PBEsol predicts that rhombohedral CaPbS2 (R-3m, No. 166) has a me* of 0.26 m0.
PBE0 gives tetragonal ZrO2 a computed band gap of 6.5 eV. As measured, ZrO2 (P42/nmc) has a band gap of 5.8 eV (tetragonal).
PBEsol predicts that rhombohedral La4Hf3ZrO14 (R-3m, No. 166) (remark: doubtful: it includes the strain energy of another functional's geometry) has an E_form of -3.7 eV atom⁻¹.
LAK predicts that the (110) surface of tetragonal YSc4N5 (I4/m, No. 87) (thickness t = 5.1 Å) has an ionization potential of 4.2 eV.
PBEsol gives AlGa2As3 (Cmc21) a longitudinal sound velocity vl (polycrystalline) of 5.142 km/s, a polycrystalline transverse sound velocity of 2.910 km/s and a Debye temperature ΘD from the average sound velocity of 338.8 K.
HSE06@PBE gives the (010) surface of orthorhombic LiC (Immm, No. 71) (thickness t = 7.2 Å) an ionization potential of 7.1 eV.
LDA gives orthorhombic HfTiN (Cmmm, No. 65) an electronic density of states near the Fermi level (within about 0.4 eV) of 0.492 states/eV per atom.
MACE-MPA-0 (machine-learned potential) predicts that the (001) surface of TiTa2Si6 (C222) (19.7 Å film) has a surface energy σ of 2.0 J/m².
LDA gives Ru (Cmcm) an electronic density of states near the Fermi level (within about 0.4 eV) of 0.802 states/eV per atom.
PBE predicts that the (100) surface of Tl2CdSnTe4 (I-42m) (4.3 Å film) has a surface energy σ of 0.1 J/m².
PET-OMat-S+D3(BJ) (machine-learned potential) gives rhombohedral InGa2AlS6 (R3, No. 146) a modulus of rigidity (Hill average) of 29.72 GPa, an aggregate Young's modulus Y (VRH) of 80.11 GPa, an elastic stiffness coefficient c11 of 145.9 GPa, an elastic stiffness coefficient c12 of 76.48 GPa, an elastic stiffness coefficient c13 of 52.28 GPa and an elastic stiffness coefficient c33 of 138.2 GPa.
HSE06@PBE gives monoclinic Al4SiO8 (C2/m, No. 12) a computed max. energy gap near EF of 6.257 eV and a computed energy gap between occupied and unoccupied states of 6.257 eV. As measured, Al4SiO8 (mullite, Pbam) has a band gap of 7.7 eV (single crystal, electron energy loss).
PBE predicts that S substituting for N (next to 1 Al and 5 Sc) in Sc3AlN4 (Cmmm) (1 in 16) (remark: doubtful: it includes the strain energy of another functional's geometry) has a substitution energy E_sub of 1.7 eV.
PET-OMat-S (machine-learned potential) gives Co3Ge2SeS (R3m) an E_form of -0.2 eV atom⁻¹.
r2SCAN gives NaCl-type SrTe a volume of 38 Å^3/atom.
r2SCAN gives the (100) surface of theta-Al2O3 (thickness t = 11.6 Å) an ionization potential of 7.2 eV.
rev-vdW-DF2 gives the (010) surface of monoclinic BaScGa8 (C2/m, No. 12) (thickness t = 6.9 Å) a workfunction of 4.1 eV.
PBEsol predicts that the point defect N_O (site 3 of 6) in monoclinic Al3GaO6 (Cm, No. 8) (substituted fraction x = 1/24) has a cell spin magnetic moment of 1 Bohr magnetons and a highest spin moment of any atom of 0.452 Bohr magnetons.
SevenNet-0 (machine-learned potential) predicts that the (11-20) surface of wurtzite AlP (P63mc) (3.9 Å film) has a surface energy σ of 0.6 J/m².
PBEsol predicts that triclinic Ge2SnSiO8 (P1, No. 1) has a Debye temperature ΘD from the average sound velocity of 279.6 K.
PBEsol predicts that the (010) surface of orthorhombic Zr2GaBi (Amm2, No. 38) (thickness t = 5.9 Å) has a surface energy σ of 1.6 J/m².
LDA predicts that the point defect V_Mn^0 in orthorhombic MnSiO4 (Cmmm, No. 65) (36-atom supercell) has a cell spin magnetic moment of 0.924 Bohr magnetons and a highest spin moment of any atom of 2.425 Bohr magnetons.
LDA gives an atomically thin sheet of 2H-MoTe2 (thickness 1 layer) an ionization potential of 5.1 eV. Measurements on MoTe2 (P63/mmc) find an ionisation energy of 4.9 eV ((0001) face, photoemission).
PBE predicts that the (100) surface of C54 TiGe2 (Fddd, No. 70) (thickness t = 7.6 Å) has an electronic density of states near the Fermi level (within about 0.2 eV) of 0.792 states/eV per atom.
PET-OMAD-S (machine-learned potential) gives the (100) surface of tetragonal BeCdSn2P4 (I-4, No. 82) (thickness t = 8.5 Å) a surface energy σ of 0.8 J/m².
r2SCAN gives monoclinic HgMg4S5 (Cm, No. 8) a length of lattice vector a of 7.009 angstrom, a b-axis lattice constant of 4.047 angstrom and a c lattice constant of 16.57 angstrom.
PBEsol gives tetrataenite (NiFe) a length of lattice vector a of 2.467 angstrom and a c lattice constant of 3.534 angstrom. Experiment gives it a = 2.533, c = 3.582 Å (diffraction).
PBEsol gives the (11-20) surface of hexagonal ZrTiGe2 (P-6m2, No. 187) (thickness t = 4.0 Å) an electronic density of states near the Fermi level (within about 0.2 eV) of 1.061 states/eV per atom.
HSE06@PBE gives the (10-10) surface of 2H-SiC (H-passivated thin film, t = 8.0 Å) an electron affinity (EA) of 1.6 eV.
PBEsol predicts that cubic KTaO3 (Pm-3m, No. 221) has a computed max. energy gap near EF of 2.081 eV and a computed energy gap between occupied and unoccupied states of 2.081 eV. Experimentally, it has a band gap of 3.6 eV (n-type).
PET-OMAD-S (machine-learned potential) predicts that the (100) surface of epsilon-Cu3Sn (Pmmn) (6.4 Å film) has a surface energy σ of 1.0 J/m².
LDA gives the (001) surface of tetragonal GaBi (P4/nmm, No. 129) (thickness t = 14.1 Å) a workfunction of 4.6 eV.